{"formula": "Na2CoP2O7", "sg": "C2/c", "xc": "r2SCAN", "max. atomic moment [μ_B]": 2.61, "magnetization [T]": 0.00, "energy of the lowest non-ferromagnetic order relative to the ferromagnetic state [meV per magnetic atom]": -2}
{"formula": "cinnabar HgTe", "sg": "P3121", "xc": "a Pourbaix diagram (r²SCAN+rVV10, with tabulated energies of ions and oxides)", "maximum fraction of atoms other than O and H dissolved or released as gas at pH 1 between −0.7 and 0.7 V [%]": 100, "Pilling–Bedworth ratio for the O-containing solids formed at the material's least stable point from −0.7 to 0.7 V at pH 1": 0.0, "highest energy above the Pourbaix hull at pH 1 for potentials from −0.7 to 0.7 V [eV atom⁻¹]": 0.30}
{"formula": "LiYb2Cl6", "sg": "P-31m", "xc": "r2SCAN", "ΔEf [eV atom⁻¹]": -2.5}
{"formula": "LiCo7O8", "sg": "I4/mmm", "xc": "r²SCAN+U", "ΔEf [eV atom⁻¹]": -1.3}
{"formula": "Mn2O(CN2)", "sg": "C2", "xc": "r2SCAN", "magnetic moment per atom [Bohr magnetons per atom]": 0.0}
{"formula": "Na2BeSnS4", "sg": "Pc", "xc": "r2SCAN", "volume per atom [Å³ per atom]": 23}
{"formula": "Cs5I4Br", "sg": "Amm2", "xc": "r²SCAN+rVV10", "volume per atom [Å³ per atom]": 47}
{"formula": "Na2CrF4", "sg": "P2_1/c", "xc": "r2SCAN", "crystal density [g/cm³]": 3.27, "decomposition energy ΔEd (compound minus competing phases) [meV atom⁻¹]": 86, "cohesive energy [eV atom⁻¹]": 4.18}
{"formula": "Al2(CN2)3", "sg": "C2/m", "xc": "r2SCAN", "volume per atom [Å³ per atom]": 11}
{"formula": "CaMg5N4", "sg": "P-3m1", "xc": "r2SCAN", "ΔEf [eV atom⁻¹]": -0.9}
{"formula": "TlCrCl3", "sg": "I4/m", "xc": "PBE", "ΔEf [eV atom⁻¹]": -1.0}
{"formula": "Sr2CrMoO6", "sg": "I4/m", "xc": "r²SCAN+U+rVV10", "crystal density [g/cm³]": 5.82, "decomposition energy ΔEd (compound minus competing phases) [meV atom⁻¹]": -9}